Computed values

| Compound | Symmetry | Case | Functional | Remark | Result | measured |
|---|---|---|---|---|---|---|
| orthorhombic Al3AsInP3 | Pmm2 | Ge_P defect (site 3 of 3), 1-in-12 replacement | HSE06 | - | computed widest gap near the Fermi level 1.560 eV; computed gap between filled and empty levels 0.000 eV | - |
| SnSi6 | C2/m | - | SCAN | - | computed widest gap near the Fermi level 0.354 eV; computed gap between filled and empty levels 0.354 eV | - |
| stannite CdCu2S4Sn | I-42m | Pd_Sn defect, 1-in-4 replacement | HSE06 | doubtful: a missing or small moment may come from starting with too little spin, or none | computed widest gap near the Fermi level 0.547 eV; computed gap between filled and empty levels 0.000 eV | undoped CdCu2S4Sn (I-42m): optical gap 1.37 eV |
| orthorhombic In7NP6 | Imm2 | - | HSE12 | - | computed widest gap near the Fermi level 0.706 eV; computed gap between filled and empty levels 0.706 eV | - |
| rhombohedral Al4C3 | R-3m | Cr substituting for Al (4-fold site), 1 in 36 | DD-RSH-CAM | - | computed widest gap near the Fermi level 1.629 eV; computed gap between filled and empty levels 1.629 eV; net spin moment of the cell 3 μB; largest spin moment on one atom 2.594 μB | undoped Al4C3 (R-3m): band gap 3.0 eV (approximate value) |
| tetragonal BeGeK2Te4 | I-4 | - | TASK | - | computed widest gap near the Fermi level 1.704 eV; computed gap between filled and empty levels 1.704 eV | - |
| RbLiSe | P4/nmm | neutral H interstitial, 24-atom cell | r²SCAN | - | computed widest gap near the Fermi level 2.306 eV; computed gap between filled and empty levels 0.435 eV | - |
| GaAl4P2Sb3 | Cm | - | HSE06 | - | computed widest gap near the Fermi level 1.377 eV; computed gap between filled and empty levels 1.377 eV | - |
| tetragonal AlAsB4N4 | I-4m2 | neutral V_As defect, 50-atom simulation cell | mTASK | - | computed widest gap near the Fermi level 2.274 eV; computed gap between filled and empty levels 0.000 eV | - |
| zircon-type O4ScV | I4_1/amd | Ir_Sc defect, 1-in-6 replacement | HSE06 | - | computed widest gap near the Fermi level 2.517 eV; computed gap between filled and empty levels 2.517 eV | undoped O4ScV (I41/amd): optical gap 3.49 eV (77 K, lowest band of the luminescence excitation spectrum) |
| cubic Mg6O8Si | Fm-3m | neutral Si_Mg defect, 60-atom simulation cell | PBEsol | - | computed widest gap near the Fermi level 3.198 eV; computed gap between filled and empty levels 1.834 eV | - |
| zircon (O4SiZr) | - | Se_Si defect, 1-in-6 replacement | r2SCAN0 | - | computed widest gap near the Fermi level 5.430 eV; computed gap between filled and empty levels 5.430 eV | undoped O4SiZr (body-centred tetragonal, I41/amd): band gap 6.5 eV (approximate experimental value) |
| monoclinic H2O13Ti6 | C2/m | - | LDA | - | computed widest gap near the Fermi level 2.957 eV; computed gap between filled and empty levels 2.957 eV | - |
| KFeO2 | I-42d | Mn substituting for Fe, 1 in 8 | HSE06 | - | computed widest gap near the Fermi level 3.278 eV; computed gap between filled and empty levels 3.278 eV; net spin moment of the cell 1 μB; largest spin moment on one atom 3.893 μB | - |
| tetragonal Ga2SiTe | I-42d | Ge_Si defect, 1-in-8 replacement | DD-r2SCANH+SOC | - | computed widest gap near the Fermi level 1.246 eV; computed gap between filled and empty levels 1.246 eV | - |
| fergusonite LuNbO4 | C2/c | Ru_Nb defect, 25% Ru doping | PBEsol | doubtful | computed widest gap near the Fermi level 1.170 eV | - |
| monoclinic Ag2O3S | P2_1/c | Ga_S defect, 1-in-8 replacement | DSH | doubtful | computed widest gap near the Fermi level 1.704 eV | undoped Ag2O3S (P21/c): optical gap 3.31 eV (powder, UV-vis diffuse reflectance) |
| orthorhombic AlF7MgNa2 | Imma | - | HSE06 | - | computed widest gap near the Fermi level 9.080 eV; computed gap between filled and empty levels 9.080 eV | - |
| tetragonal CdO | I4/m | neutral V_O defect, 24-atom simulation cell | DD-PBE0 | - | computed widest gap near the Fermi level 2.299 eV; computed gap between filled and empty levels 2.299 eV | undoped CdO (Fm-3m): optical gap 2.5 eV (direct) |
| CuNO3 | R-3c | - | LC-ωPBE | - | computed widest gap near the Fermi level 6.399 eV; computed gap between filled and empty levels 6.399 eV | - |
| rhombohedral As2Ga6InP5 | R3m | neutral V_Ga defect (site 1 of 6), 42-atom simulation cell | HSE06 | doubtful: the moment doesn't fit the electron count, so bands are partly filled on this k-mesh | computed widest gap near the Fermi level 0.453 eV; computed gap between filled and empty levels 0.000 eV; net spin moment of the cell 2.5 μB; largest spin moment on one atom 0.378 μB | - |
| beta-Ga2Se3 | Cc | Mo substituting for Ga (site 1 of 2), 1 in 12 | r2SCAN+rVV10 | - | computed widest gap near the Fermi level 0.454 eV; computed gap between filled and empty levels 0.454 eV | undoped Ga2Se3 (β, Cc): band gap 2.04 eV (77 K, indirect, electroabsorption) |
| triclinic BrINbSe2 | P-1 | S_I defect, 1-in-6 replacement | r2SCANh | - | computed widest gap near the Fermi level 1.129 eV; computed gap between filled and empty levels 1.129 eV; net spin moment of the cell 1 μB; largest spin moment on one atom 0.535 μB | - |
| monoclinic BrCl2Cs4H | P2/m | Ba_Cs defect (next to 2 Br, 3 Cl and 1 H), 1-in-16 replacement | PBEsol | - | computed widest gap near the Fermi level 2.955 eV; computed gap between filled and empty levels 0.000 eV | - |